Simulation summary

TlMnAsI6 (P312) | PBEsol+SOC | net magnetic moment 0.55 μB/atom
anatase TiO2 (I41/amd), Ag substituting for Ti, 1 in 10 | HSE06 hybrid DFT (remark: doubtful) | calculated widest gap near the Fermi level 1.645 eV; vs measured: undoped TiO2 (anatase, I41/amd): band gap 3.2 eV (bulk)
C3Sn3Si2 (Cm) | PET-MAD-S 1.6 (machine-learned potential) | shear modulus (Hill average) 75.30 GPa | Young's modulus (Hill average) 187.0 GPa | highest zone-centre vibration of the computed cell 705.6 cm⁻¹ | Poisson's ratio (Hill average) 0.242 | Vickers hardness (empirical estimate) 11.37 GPa | longitudinal speed of sound in a polycrystal 6.299 km/s
Ra2YMoO6 (Fm-3m) | PET-MAD-S 1.6 (machine-learned potential) | longitudinal speed of sound in a polycrystal 5.062 km/s | transverse speed of sound in a polycrystal 2.828 km/s | elastic Debye temperature 377.1 K
PtCo2Fe, (100) slab, thickness ≈ 7 Å, Ru substituted for the outermost Fe | v2-sregTM | work function 4.86 eV
Cs2HgI4 (P21), neutral Cs interstitial, 28-atom cell, from the pure elements | DFT (PBEsol) | formation energy -0.89 eV
Ga2NiCa (Cmcm) | DFT (PBEsol) | formation energy -0.53 eV/atom
Ga3BN3P (P3m1), neutral antisite B on the P sublattice (BP), calculated in a cell of 32 atoms | r2SCAN meta-GGA (remark: doubtful: the moment doesn't fit the electron count, so bands are partly filled on this k-mesh) | net spin moment of the cell 0.625 μB | largest spin moment on one atom 0.135 μB
Ir2FeW (P4/mmm), neutral missing Fe atom (VFe), 32-atom supercell, referenced to the pure elements | r2SCAN meta-GGA (remark: doubtful: it includes the strain energy of another functional's geometry) | formation energy 0.53 eV
In6Rh5 (Immm) | DFT (PBEsol) | formation energy -0.41 eV/atom
Ca2RbCl5(100) surface (Immm), 4.2 Å thick | BLYP+D3(BJ) | electron affinity 1.07 eV
Co2NiCu2 (R-3m), (10-11) surface, 8.5 Å film | r2SCAN meta-GGA | surface energy 2.26 J/m2
Mo2SrSi2C (P4/mmm), C-site O (OC), 1 of 4 replaced | vdW-DF3-opt2 | density of states within about 0.4 eV of the Fermi level 0.539 states/eV per atom
Nb6Mo5Pt (Immm) | PET-OMat-S (machine-learned potential) | volume 16.9 Å³/atom
ordered In0.8Ga0.2Te (Immm) | MACE-MPA-0 (machine-learned potential) | volume 30.1 Å³/atom
Al2GaN3 (P4/nmm) | HSE06 hybrid DFT | calculated widest gap near the Fermi level 3.804 eV | calculated gap between filled and empty levels 3.804 eV; vs measured: Al2GaN3 (alloy, P63mc): band gap 4.87 eV (film, optical transmittance and reflectance)